In the lab, unstrained NiAs (P63/mmc) shows a volume of 14.07 Å³/atom (diffraction). niccolite (nickel arsenide) (biaxial ε_∥ = +1.5%, (10-10) plane) was studied in revTPSS, where its V/N equals 14.0 Å³ per atom.